PET-OMAD-S (machine-learned potential) gives hexagonal RhIrTa (No. 194) a C44 of 90.21 GPa, a polycrystalline Poisson's ratio ν (Hill average) of 0.326, a longitudinal sound velocity v_l (polycrystalline) of 5.050 km s⁻¹, a shear sound speed (polycrystalline) of 2.566 km s⁻¹ and a Debye temperature derived from elastic moduli of 347.7 K. DFT (LDA) predicts that the point defect Mg_Bi (5-fold site) in tetragonal uranium dibismuthide (UBi2) (No. 129) (6.25% Mg doping) (remark: not the ground state) has an electronic density of states near the Fermi level (within about 0.4 eV) of 2.508 states/eV per atom, a spin polarization near E_F of 77.96 %, a M_tot per cell of 17.01 μ_B and a largest local magnetic moment (spin contribution) of 2.067 μ_B. DFT-r2SCAN predicts that the point defect Hf_Mo^0 in trigonal MoHfGe (No. 157) (27-atom supercell) has an electronic density of states near the Fermi level (within about 0.4 eV) of 0.725 states/eV per atom. r²SCAN+D3(BJ)-ATM gives the (001) surface of TaRhP (Pnma) (7.1 Å film) an E_surf of 2.49 J m⁻². DFT-r2SCAN predicts that KLaTi2O6 (P4/mmm) has a cell parameter a of 3.906 Å and a cell length c of 7.840 Å. MGGAC gives cubic PdBi2 (110) (No. 225) (9.5 Å slab) (remark: doubtful) an electronic density of states near the Fermi level (within about 0.2 eV) of 0.517 states/eV per atom. HSE12 gives the (11-20) surface of PtPd (P-6m2) (4.1 Å film) a vacuum work function of 4.52 eV. DFT-PBEsol predicts that Fe substituting for Ag in phi-AgIn2 (I4/mcm) (1 in 8) has a ΔE_sub of 0.88 eV. HISS predicts that orthorhombic Pt4YGe (001) (No. 51) (20.5 Å slab) has a vacuum work function of 3.86 eV. revM11 predicts that Cd substituting for Li in Li2O (Fm-3m) (6.25% Cd) (remark: doubtful) has a calculated max. energy gap near E_F of 5.302 eV. In experiments on undoped Li2O (Fm-3m), the band gap is 8.0 eV. DFT-r2SCAN gives the point defect S_O (site 1 of 4) in monoclinic Zn2Si3O8 (No. 12) (on 1 of 24 sublattice sites) a ΔE_sub of 3.30 eV. WC gives V8Ga4B3C (R3m) (remark: doubtful: it includes the strain energy of another functional's geometry) a ΔE_f of -0.44 eV per atom.